Task: estimate the DFT-PBEsol result for tetragonal Ti₂PdSb₃ (space group P-4m2, tetragonal).
Answer: N(E) within ~0.2 eV of E_F 0.755 states/eV per atom

Q: What does DFT-PBEsol give for rhombohedral Ga₆ScAlO₁₂ (space group R-3, rhombohedral)?
A: The electron effective mass m* is 0.27 m_e.

Task: estimate the DFT-HSE06 result for rhombohedral Pd₃Ag (space group R-3m, rhombohedral).
Answer: calculated energy gap 0.0 eV

Q: What does DFT-r2SCAN give for triclinic Au₄SnGe₃As₄ (space group P1, triclinic)?
A: The ρ is 8.713 g/cm3, the mean nearest-neighbor separation is 2.487 Å, the cell parameter a is 6.329 Å, the cell length b is 6.479 Å, the lattice constant c is 7.606 Å and the avg. distance from Sn to its 4 NNs is 2.632 Å.

Q: What does DFT-r2SCAN give for monoclinic Lu₄N₂Te₂Se (space group C2/m, monoclinic)?
A: The formation energy from the elements is -1.8 eV per atom.

Task: estimate the DFT-r2SCAN result for hexagonal ZrO (space group P-62m, hexagonal).
Answer: N(E) within ~0.4 eV of E_F 0.053 states/eV per atom

Task: estimate the DFT-HSE06 result for tetragonal BeCN₂ (space group I-42d, tetragonal).
Answer: calculated min. direct gap 5.846 eV

Task: estimate the DFT-PBEsol result for orthorhombic PdAg (space group Pmmn, orthorhombic).
Answer: cell volume per atom 16 A^3/atom

Task: estimate the DFT-HSE06 result for rhombohedral Mo₃Si₄C₇ (space group R3m, rhombohedral).
Answer: cell volume per atom 11 A^3/atom

Q: What does DFT-HSE06 give for monoclinic PbTi₂O₅ (space group C2, monoclinic) (keeping the BaTi₂O₅ lattice)?
A: The mean nearest-neighbor separation is 1.899 Å and the mean radius of the first coordination shell around the lead site is 2.727 Å.

Q: What does DFT-r2SCAN give for trigonal Si₂MoVN₄ (space group P3m1, trigonal)?
A: The N(E) within ~0.2 eV of E_F is 0.265 states/eV per atom.

Q: What does HSE03+SOC give for tetragonal Y₂AuCu₃ (space group P4mm, tetragonal)?
A: The N(E) within ~0.2 eV of E_F is 0.284 states/eV per atom.

Task: estimate the DFT-PBEsol result for tetragonal CaSnS₂ (space group P4/nmm, tetragonal).
Answer: formation energy from the elements -1.3 eV per atom

Task: estimate the DFT-HSE06 result for orthorhombic KLi₂SbSe₂S₂ (space group Fmm2, orthorhombic) (remark: doubtful: it includes the strain energy of another functional's geometry).
Answer: mixing energy relative to KLi₂SbSe₄ and KLi₂SbS₄ in the I-42m structure 5.852 meV per atom

Task: estimate the DFT-HSE06 result for trigonal Mn₂RuC₆As₆ (space group P-31m, trigonal).
Answer: lowest Γ-point phonon frequency excluding acoustic modes (imaginary reported as negative) 32.36 cm^-1

Task: estimate the DFT-PBEsol result for tetragonal Cs₂SbOCl₅ (space group I4mm, tetragonal).
Answer: cell volume per atom 29 A^3/atom

Q: What does DFT-PBEsol give for tetragonal HfZrO₄ (space group P-4m2, tetragonal) (under +4.5% shear between [001] and [110]) (remark: without LO-TO splitting)?
A: The maximum zone-center phonon frequency (no LO-TO splitting) is 658 cm^-1.

Q: What does DFT (LDA) give for Mg4Cd2TeSe5 (space group P1)?
A: The harmonic average of the effective mass of holes over crystal directions is 0.396 m_e and the mixing energy relative to Mg₂CdTe₃ and Mg₂CdSe₃ in the Cc structure is 8.775 meV per atom.

Task: estimate the vdW-DF2 result for orthorhombic PtPdAgIn (space group Pmmm, orthorhombic).
Answer: calculated energy gap 0.0 eV

Task: estimate the DFT-HSE06 result for hexagonal Hf₃Ru₃BP₂ (space group P-62m, hexagonal) (remark: doubtful: it includes the strain energy of another functional's geometry).
Answer: formation energy from the elements -1.1 eV per atom

Q: What does PET-OMat-S (machine-learned potential) give for tetragonal ZrPt₂Ag (space group P4/mmm, tetragonal)?
A: The B_0 is 163 GPa.

Task: estimate the DFT-r2SCAN result for rhombohedral CaMgZnWO₆ (space group R3, rhombohedral).
Answer: formation energy from the elements -2.5 eV per atom

Task: estimate the DFT (LDA) result for monoclinic In₂AlGaN₂Sb₂ (space group Pm, monoclinic).
Answer: cell volume per atom 21 A^3/atom

Task: estimate the PET-MAD-S 1.6 (machine-learned potential) result for rhombohedral GaIn₄As₃P₂ (space group R3m, rhombohedral) (remark: without LO-TO splitting).
Answer: maximum zone-center phonon frequency (no LO-TO splitting) 333 cm^-1

Q: What does DFT-PBEsol give for orthorhombic MgCd₂Zn₂Te₅ (space group Imm2, orthorhombic)?
A: The formation energy from the elements is -0.5 eV per atom.

Q: What does HISS give for Ni3In (space group P63/mmc) (+4.5% biaxial strain in the (11-20) plane, other dimensions held)?
A: The calculated energy gap is 0.0 eV.
Experimentally, unstrained Ni3In (P63/mmc) has a band gap of 0 eV (a metal, no gap).

Q: What does OFR2 give for Mg2Pd3Ga (space group P-3m1)?
A: The N(E) within ~0.2 eV of E_F is 0.392 states/eV per atom.

Task: estimate the r2SCAN+rVV10 result for beta-Ga2Se3 (space group Cc) (+1.6% biaxial strain in the (001) plane).
Answer: cell volume per atom 25 A^3/atom
In experiments on unstrained Ga2Se3 (Cc), the volume is 24.56 Å³/atom (diffraction).

Q: What does DFT-r2SCAN give for tetragonal AcAgOTe (space group P4/nmm, tetragonal) (remark: without LO-TO splitting)?
A: The maximum zone-center phonon frequency (no LO-TO splitting) is 396 cm^-1.

Task: estimate the DFT (LDA) result for hexagonal NaZnP (space group P6₃/mmc, hexagonal).
Answer: cell volume per atom 19 A^3/atom

Q: What does SevenNet-0 (machine-learned potential) give for trigonal PbTiTeO₆ (space group P312, trigonal)?
A: The formation energy from the elements is -1.8 eV per atom.

Task: estimate the r2SCAN+SOC result for hexagonal ZnSe (space group P6₃/mmc, hexagonal).
Answer: cell volume per atom 19 A^3/atom
Experimentally, ZnSe (F-43m) has a volume of 22.76 Å³/atom (diffraction).